Calculated properties

Formula  Space group  Case  Functional  Remark  Result  experiment
BaBiCuF$_7$  No. 14  -  r²SCAN  -  formation energy -2.87 eV/atom  -
Y$_3$RuSb$_6$  No. 166  -  r²SCAN+rVV10  -  formation energy -0.67 eV/atom  -
Zr$_3$O(11$\bar{2}$2) slab  No. 193  -  r²SCAN  -  surface energy 1.94 J/m2  -
OsReCN3  P21  -  r²SCAN  -  formation energy 0.53 eV/atom  -
Mn3Si6O16  P-1  -  r²SCAN+U+rVV10  -  volume 12.4 Å³/atom  -
double perovskite Ba$_2$ZnUO$_6$  -  -  r²SCAN  -  density 7.56 g/cm³; energy above competing phases 5 meV/atom; cohesive energy 5.83 eV/atom  -
Ca$_2$Y$_2$O$_5$  No. 12  -  r²SCAN  -  density 4.05 g/cm³; cohesive energy 6.40 eV/atom  -
FeOs  No. 129  -  r²SCAN  -  magnetic moment 1.59 μB/atom  -
Lu$_2$Mn$_2$O$_5$  No. 58  -  r²SCAN+U  -  formation energy -3.04 eV/atom  -
La$_5$Th$_8$PuAm  No. 156  -  r²SCAN  -  density 10.07 g/cm³; energy above competing phases 29 meV/atom; cohesive energy 4.84 eV/atom; states at Fermi level 1.27 per eV per atom  -
Hf$_3$P$_4$  No. 164  -  r²SCAN+rVV10  -  magnetic moment 0.00 μB/atom  -
SrCo$_2$O$_4$  No. 59  without spin polarization  r²SCAN+U  -  density 5.57 g/cm³  -
Cr2Ga3Si  P4/mmm  -  r²SCAN  -  volume 15.7 Å³/atom  -
Ti$_3$Sb$_4$  No. 12  without spin polarization  r²SCAN+rVV10  -  computed band gap 0.00 eV  -
Sr$_2$Sc$_2$Te$_5$  No. 62  -  r²SCAN  -  magnetic moment 0.00 μB/atom  -
Y$_2$Fe$_4$AlSi$_3$  No. 38  double counting: fixed, bands: pbesol, kelvin: 600  PBEsol+DMFT at 600 K with a fixed double counting  -  magnetic ions' share of the states at the poorer edge of the gap by DMFT, taken as 0 if there is no gap or a wide band sets it 0.00 %  -
YThCrCoSi$_4$(012) slab  No. 59  -  r²SCAN  -  surface energy 1.68 J/m2  -
LiMoO$_2$  No. 141  -  r²SCAN+U  -  computed least direct gap 3.33 eV  -
ZrVGe2  Cmcm  -  r²SCAN  -  formation energy -0.58 eV/atom  -
Zr$_3$Cd$_2$B$_4$  No. 164  -  r²SCAN  -  bulk modulus 135 GPa  -
NbVSe4  P-6m2  -  r²SCAN+rVV10  -  largest atomic moment 1.11 μB; magnetisation 0.17 T; size of the spin polarisation at Fermi level 28 %; lead of parallel spins over the best other order 20 meV per magnetic atom  -
CaCoCrWSe$_6$  No. 156  -  r²SCAN  the magnetic order is undecided  magnetic moment 0.30 μB/atom  -
triclinic Ca$_2$O$_6$ReTi  P$\bar{1}$  -  r²SCAN  -  volume 11.1 Å³/atom  -
VMo$_2$MnB$_8$  No. 160  -  GGA-PBEsol  -  computed band gap 0.00 eV  -
CaYAlO$_4$ (calcium yttrium aluminate)  No. 107  -  r²SCAN  -  density 4.67 g/cm³; energy above competing phases 16 meV/atom; cohesive energy 6.52 eV/atom  -
CsCu$_3$TiSe$_4$  No. 11  -  HSEsol  -  computed band gap 2.26 eV  -
Bi$_2$WTe$_5$  No. 166  -  r²SCAN+rVV10  -  density 8.06 g/cm³; energy above competing phases 193 meV/atom; cohesive energy 3.27 eV/atom; states at Fermi level 0.29 per eV per atom  -
GdBiO$_3$  No. 194  -  HSE  -  computed band gap 1.63 eV  GdBiO3 (fluorite-type cubic, Fm-3m): band gap 2.25 eV (powder, UV-Vis diffuse reflectance)
Zn3SnGe2Sb2Te2  I-4m2  -  HSE  -  computed least direct gap 0.17 eV; computed band gap with spin-orbit coupling 0.00 eV  -
Cu$_6$B$_{12}$O$_{25}$  No. 1  -  r²SCAN+U  -  computed least direct gap 1.63 eV  -
Cu2Zn3O4  Pca21  -  PET-MAD, harmonic, on a structure that the potential relaxed and DFT didn't  -  lowest optical phonon at Γ (negative if imaginary) by a learned potential 21 cm⁻¹; highest phonon at Γ without the LO shift by a learned potential 697 cm⁻¹; lowest phonon among the waves that double the cell (negative if imaginary) by a learned potential 9 cm⁻¹; most imaginary phonon (negative, or 0 if there is none) by a learned potential 0 cm⁻¹; top of the phonon spectrum by a learned potential 697 cm⁻¹; mean phonon frequency by a learned potential 300 cm⁻¹  -
Te2SO3  P21  -  r²SCAN+rVV10  -  volume 19.5 Å³/atom  -